In experiments on BaTiO3 (P4mm), the band gap is 3.2 eV.
Task: estimate the HSE result for BaTiO3 (barium titanate) (C222_1, No. 20).
Answer: calculated widest gap near the Fermi level 3.609 eV and calculated gap between filled and empty levels 3.609 eV

Q: What does PBEsol+SOC give for the (100) face of NpOs2Si2 (I4/mmm, No. 139) (4.1 Å thick)?
A: The surface energy is 2.49 J/m².

Q: What does GGA-PBEsol give for a neutral v_{O} center (site 1 of 5) in Ba2O7PV (Cm, No. 8) (simulation box of 33 atoms)?
A: The calculated gap between filled and empty levels is 0.344 eV.

Q: What does PET-MAD-S 1.6 (machine-learned potential) give for AuScZn (P-62m, No. 189)?
A: The bulk modulus is 100 GPa.

Task: estimate the HISS result for the (110) face of AsBa2BiCd (Cmc2_1, No. 36) (18.3 Å thick).
Answer: electron affinity 1.97 eV

Task: estimate the r²SCAN result for an Al_{Mn} center in a sheet of CaCl4Mn (1/6 substitution).
Answer: electron affinity 3.41 eV

Task: estimate the HSE06+D3(BJ) result for an ultrathin sheet of AsP3 (Cm, No. 8) (4 layers thick).
Answer: calculated smallest direct gap 0.847 eV

Task: estimate the r2SCAN+rVV10+SOC result for Ba3Ge3PbSn2Sr3 (C2, No. 5).
Answer: density of states within about 0.4 eV of the Fermi level 0.371 states/eV per atom